Computed values

* D023 MgAg₃: DFT (r2SCAN) average volume per atom 17.4 Å³ per atom; vs experiment: MgAg3 (Pm-3m): volume 17.34 Å³/atom (diffraction)
* Rb2ScF5 (P4/mmm): r2SCAN+rVV10 ΔEf -3.68 eV atom⁻¹
* Y4Ag4O9 (R3m): DFT (r2SCAN) average volume per atom 15.4 Å³ per atom
* K5CuO2I2 (Pbam): DFT (r2SCAN) average volume per atom 27.2 Å³ per atom
* Ba₅SnBr₆ (C2/m): r2SCAN+rVV10 (remark: the crystal is unstable) energy required to release solid Br 3.65 eV per Br atom
* YFe2B2 (I4/mmm): DFT (PBE) average volume per atom 12.3 Å³ per atom
* PdPtCuGa (I-4m2): DFT (r2SCAN) ΔEf -0.52 eV atom⁻¹
* TlWF7 (P3): r2SCAN, harmonic lowest zone-center optical phonon frequency from r2SCAN (imaginary modes shown as negative) 8 cm^-1, r2SCAN maximum zone-center phonon frequency without the nonanalytic correction 700 cm^-1, lowest cell-doubling phonon frequency (r2SCAN, negative if imaginary) -26 cm^-1, r2SCAN imaginary soft-mode frequency (most negative value, 0 if none) -26 cm^-1, highest frequency in the r²SCAN phonon dispersion 701 cm^-1
* LiCrH₂ (P4/nmm): DFT (r2SCAN) ΔEf -0.13 eV atom⁻¹
* GdAuPb (F4̄3m): DFT (r2SCAN) largest local moment 7.08 μ_B, magnetization 0.00 T, modulus of the electron spin polarization P(EF) 0.0 %, energetic preference for ferromagnetism over the lowest-lying alternative ordering -16 meV per magnetic atom
* Ca2Rh2Be (C2/c): DFT (r2SCAN) shear modulus μ 27 GPa, Young's modulus (Y) 73 GPa
* ordered Hf₀.₅Zr₁.₅O₃Te (P4mm): r2SCAN+rVV10 calculated smallest direct band-gap energy Eg,dir 1.39 eV
* RbCuGe₂S₅ (P222₁): r2SCAN+rVV10 average volume per atom 21.9 Å³ per atom
* CsMoTc₂As₃ (P2₁/m): r2SCAN+rVV10 magnetic moment per atom 0.00 μB/atom
* K2PdBr2F2 (Cmmm): r2SCAN+rVV10 average volume per atom 23.2 Å³ per atom
* ThNb4C5 (R-3m): DFT (r2SCAN) mass density 8.88 g/cm^3, energy relative to competing phases 84 meV atom⁻¹, cohesive energy 7.51 eV atom⁻¹, Fermi-level density of states 0.33 per eV per atom